compound, space group, case, experiment, method, remark, average volume per atom [Å3/atom]
Al3SbAs2, "P-3m1, no. 164", "P-3m1 configuration, 17% heteroatomic pairs", -, SevenNet-0 (machine-learned potential), -, 20
In3Rh4Sc, "R-3m, no. 166", -, -, DFT-PBEsol, -, 16
C10H12N2, "P-1, no. 2", -, "volume = 8.84 Å³/atom (100 K, diffraction)", r2SCAN+D3(BJ), doubtful: two programs disagree under rVV10, 9
RuB, "P-6m2, no. 187", +1.6% uniaxial deformation along [11-20], -, OFR2, -, 10
Co2NiSi2, R3m, -, -, HSE12, -, 10
GaAl3Ca2Se8, "Pm, no. 6", -, -, MACE-MPA-0 (machine-learned potential), -, 26
Zr12In2BiSb, Fm-3, -, -, PET-MAD-S 1.6 (machine-learned potential), -, 23
In2Ca6O, "Fm-3m, no. 225", -, -, HISS, -, 28
Au8Zn2Al, C2/m, -, -, DFT-PBEsol, -, 16
Mo3TiSe2Te6, "P3m1, no. 156", ε_biax = -0.5% in the (0001) plane, -, r2SCAN+rVV10, -, 25
LuLiO2, "I41/amd, no. 141", -, -, DFT-r2SCAN, -, 12
MoP, P-6m2, -, volume = 14.35 Å³/atom (diffraction), PET-MAD-S 1.6 (machine-learned potential), -, 14
Sn2AgNi, "P21/m, no. 11", -, -, DFT-PBEsol, -, 19
Hf3S5Te, "P3m1, no. 156", ε_biax = +3.6% in the (0001) plane, -, BEEF-vdW, -, 27
Sc2Se, "P63mc, no. 186", -, -, DFT-r2SCAN, -, 23
InTaO4, Cmcm, -0.8% biaxial strain in the (001) plane, unstrained InTaO4 (P2/c): volume = 11.98 Å³/atom (diffraction), DFT-HSE06, -, 15
SnInCuSe4, "Imma, no. 74", -, -, DFT-PBEsol, -, 24
B3Al4As6P, "Imm2, no. 44", -, -, PET-OMAD-S (machine-learned potential), -, 18
MgGeO3, "R3, no. 146", -, "MgGeO3 (C2/c): volume = 10.88 Å³/atom (293 K, diffraction)", rigid-ion Morse (force field), -, 10
TlI-type SnS, -, -1.6% uniaxial deformation along [010], unstrained SnS (Pnma): volume = 24.19 Å³/atom (diffraction), r2SCAN+rVV10, -, 24
C22H32O4, "P-1, no. 2", -, -, r2SCAN+D3(BJ), -, 8
InAl3SbAs3, P3m1, +2% biaxial strain in the (0001) plane, -, DFT-r2SCAN, -, 27
MgPbMo2O8, I-4, -, -, DFT-HSE06, -, 13
ZnHgCsSe2, "Cmme, no. 67", -, -, DFT-r2SCAN, -, 33